Simulation summary

According to r2SCAN+rVV10, SnReS2Se2 (P-6m2) has a volume of 21.6 Å³/atom.
According to DFT (LDA), ZrSn2S3Se3 (P3m1) (+0.5% biaxial strain in the (0001) plane) has a volume of 23.3 Å³/atom.
According to DFT-PBEsol, the indium gallium aluminum nitride InGa3AlN5 (Imm2) has a volume of 11.9 Å³/atom.
At the DFT-PBEsol level, SnPbGe7Si (Cm) shows a volume of 25.1 Å³/atom.
According to DFT-HSE06, chalcopyrite magnesium silicon arsenide has a volume of 23.4 Å³/atom.
At the r2SCAN+rVV10 level, PbHg2SeTe2 (P3m1) shows a volume of 28.0 Å³/atom.
At the DFT-r2SCAN level, Mo4ZnSiC2 (P-6m2) shows a volume of 13.0 Å³/atom.
At the r2SCAN+rVV10+SOC level, ordered Si0.5Ge0.3Sn0.2 (R3m) (at 1 GPa) shows a volume of 23.1 Å³/atom.
At the DFT-PBEsol level, half-Heusler HfNiPb shows a volume of 19.1 Å³/atom.
At the DFT (LDA) level, Ti3ZnAl2 (P4/mmm) shows a volume of 15.0 Å³/atom.
At the DFT (LDA) level, Li2Ag2SeTe (P-6m2) (remark: doubtful: it relaxed to a cell whose proportions differ from the given one's by over 8%) shows a volume of 19.3 Å³/atom.
According to SevenNet-0 (machine-learned potential), the lutetium yttrium oxide LuYO4 (Cm) (remark: doubtful: it relaxed to a cell whose proportions differ from the given one's by over 8%) has a volume of 12.6 Å³/atom.
In the lab, CsPbCl3 (Pm-3m) shows a volume of 35.22 Å³/atom (diffraction). At the DFT-HSE06 level, CsPbCl3 (I4/mcm) shows a volume of 36.1 Å³/atom.
At the r2SCAN+D3(BJ) level, Sc6ZnGeN8 (P-42m) shows a volume of 13.6 Å³/atom.
According to DFT-PBEsol, MgV2S6 (C2/m) has a volume of 22.2 Å³/atom.
At the r2SCAN+SOC level, In2AlN2P (P3m1) shows a volume of 16.8 Å³/atom.